## BiScSeTe2, two-dimensional (2D) nanosheet, uniaxial strain εxx = +1.2%, x ∥ shortest lattice vector
CHGNet 0.3.0 (machine-learned potential) results
strain energy: 0.253 meV atom⁻¹
σ2D (uniaxial, tensile positive): 0.215 N/m

## SrRuO3 [Imma]
revPBE results
mean density of states in a window of roughly ±0.4 eV centred on EF: 0.459 states/eV per atom
spin polarisation of the electronic states near the Fermi level: -31.79 %
largest atomic spin magnetic moment: 1.027 μB
measured: SrRuO3 (perovskite, Pnma): ordered moment = 1.4 μB (for Ru, neutron diffraction)

## orthorhombic AgF2
DFT (LDA) results
mean density of states in a window of roughly ±0.4 eV centred on EF: 0.541 states/eV per atom

## hexagonal FeHf9W4 [P6_3/mmc, no. 194]
DFT-PBE results
formation energy from the elements: -0.1 eV/atom

## rhombohedral ordered In0.5GaAl0.5Se3 [R3, no. 146], (0001)-plane biaxial strain: +1.6%
PET-MAD-S 1.6 (machine-learned potential) results
volume per atom: 23 Å3/atom

## monoclinic ordered PdNiGe0.5Si1.5 [Pm, no. 6]
AM05 results
formation energy from the elements: -0.5 eV/atom

## trigonal Se4Te2Zr3 [P-3m1, no. 164]
PBE+D3(BJ) results
remark: doubtful
volume per atom: 25 Å3/atom

## Mo2SSeTe2 [Cm], +2.25% shear strain between [100] and [010]
rVV10 results
hole eff. mass (directional harmonic avg.): 1.454 mₑ
strain energy: 0.620 meV atom⁻¹
shearing stress: 0.374 GPa

## La3YO6 [P3m1], +1% biaxial strain in the (0001) plane
AM05 results
CBM effective mass: 1.21 mₑ

## NbW3SSe7 [P3m1], +2% uniaxial strain along [1-100]
PBE+D3(BJ) results
remark: doubtful
mean density of states in a window of roughly ±0.4 eV centred on EF: 0.214 states/eV per atom

## trigonal AlN6Sc5 [P31m, no. 157]
SevenNet-l3i5 (machine-learned potential) results
volume per atom: 13 Å3/atom

## CsRbMnHgF6 [P4/nmm]
HSEsol results
magnetic moment: 0.3 μB per atom

## hexagonal ordered W0.5Mo0.5S2 [P-6m2, no. 187], (0001)-plane biaxial strain: -1%
PBE+D3(BJ) results
volume per atom: 17 Å3/atom

## tetragonal ordered W0.25Mo0.75 [P4/mmm, no. 123], (001)-plane biaxial strain: -0.75%
DFT-PBEsol results
mean density of states in a window of roughly ±0.2 eV centred on EF: 0.560 states/eV per atom
average Fermi velocity: 5.111 10⁵ m/s
strain energy: 3.144 meV atom⁻¹
direction-averaged in-plane stress σip (positive for tension): -4.278 GPa

## CdSnBr6, sheet, on the lattice of ZnSnBr6
DFT-HSE06 results
calculated minimum vertical band gap: 3.035 eV

## Fe2PtPd [Pmmm]
PW91 results
remark: doubtful: it includes the strain energy of another functional's geometry
formation energy from the elements: -0.2 eV/atom

## 1T-S2Ta, at p = 4 GPa
PBE+D3(BJ) results
mean density of states in a window of roughly ±0.2 eV centred on EF: 0.431 states/eV per atom
average Fermi velocity: 6.031 10⁵ m/s
directionally averaged bare plasma frequency: 5.127 eV
in-plane Drude plasma frequency: 5.845 eV
intraband plasma frequency ωp (E ∥ c): 3.246 eV
direction-averaged ρλ: 12.14 10⁻¹⁶ Ω m²
measured: S2Ta (P63/mmc): plasma energy = 2.98 eV (roughly, in the basal plane, from the integrated optical conductivity, on a single crystal); S2Ta (P63/mmc) at ambient pressure: plasma energy = 2.98 eV (single crystal, in the basal plane, in-plane reflectivity)

## rhombohedral ordered K0.5Li0.5O4I [R-3m, no. 166]
DFT-PBEsol results
lattice constant a: 5.811 Å
cell length c: 19.67 Å
calculated density: 3.706 g/cm^3
avg. NN distance rNN: 1.904 Å
minimum distance from Li to its nearest neighbors: 2.353 Å
maximum first-shell Li–neighbour separation r_max: 2.353 Å

## tetragonal Ba2O6SnTi [P4/mmm, no. 123], (110)-plane biaxial strain: -2%
rigid-ion Morse (force field) results
strain energy: 11.47 meV atom⁻¹
direction-averaged in-plane stress σip (positive for tension): -7.051 GPa

## tetragonal Al2NiRh [P4/mmm, no. 123]
DFT-PBEsol results
mean density of states in a window of roughly ±0.2 eV centred on EF: 0.424 states/eV per atom
average Fermi velocity: 4.572 10⁵ m/s

## MgCdZn2Se4 [Pm]
DFT-PBE results
calculated energy band gap: 1.1 eV

## WTi2VO8 [Pm]
DFT-PBEsol results
mean density of states in a window of roughly ±0.4 eV centred on EF: 0.373 states/eV per atom
spin polarisation of the electronic states near the Fermi level: 41.59 %
largest atomic spin magnetic moment: 1.186 μB

## B2 NbRu
revTPSS results
mean density of states in a window of roughly ±0.2 eV centred on EF: 1.527 states/eV per atom
average Fermi velocity: 3.401 10⁵ m/s

## SiO2 [Pna21], -3% uniaxial strain along [001]
PW91 results
CBM effective mass: 0.68 mₑ
measured: SiO2 (amorphous): electron mass = 0.5 m_e (film, tunnelling effective mass, thermally grown thin oxide, Fowler-Nordheim tunnelling)

## OsIrSe4 [P2/m]
optB88-vdW results
remark: doubtful: it includes the strain energy of another functional's geometry
formation energy from the elements: -0.1 eV/atom

## alpha-cristobalite GaO4P, ε_[010] = +0.8%, uniaxial
DFT-PBEsol results
volume per atom: 14 Å3/atom
measured: unstrained GaO4P (C2221): volume = 13.89 Å³/atom (diffraction)

## orthorhombic ordered NiGe0.5Si0.5 [Pmc2_1, no. 26], (001)-plane biaxial strain: -1.2%
DFT-PBE results
mean density of states in a window of roughly ±0.2 eV centred on EF: 0.275 states/eV per atom

## cubic HfS2 [Fm-3m, no. 225]
DFT (LDA) results
calculated density: 7.073 g/cm^3
avg. NN distance rNN: 2.645 Å
lattice constant a: 6.108 Å
minimum pair distance r_min around Hf sites: 2.645 Å
measured: HfS2 (P-3m1): density = 6.03 g/cm³

## trigonal AsGa6P5 [P3m1, no. 156], (0001) biaxial strain, ε∥ = +2%, ε⊥ = 0
DFT-PBE results
avg. NN distance rNN: 2.417 Å
minimum distance from As to its nearest neighbors: 2.467 Å
maximum first-shell As–neighbour separation r_max: 2.504 Å

## cubic Fe [Im-3m, no. 229]
DFT-PBEsol results
mean density of states in a window of roughly ±0.2 eV centred on EF: 0.929 states/eV per atom
average Fermi velocity: 4.367 10⁵ m/s
spin polarisation of the electronic states near the Fermi level: 39.90 %
largest atomic spin magnetic moment: 2.036 μB
measured: ordered moment = 2.2 μB (bcc, for Fe, 0 K, neutron diffraction)

## monoclinic HgS6Zn5 [Pm, no. 6]
PBEsol+D3(BJ) results
CBM effective mass: 0.14 mₑ

## rhombohedral AsNaSSe [R3m, no. 160]
revPBE+D3(BJ) results
remark: doubtful: it includes the strain energy of another functional's geometry
formation energy from the elements: -0.6 eV/atom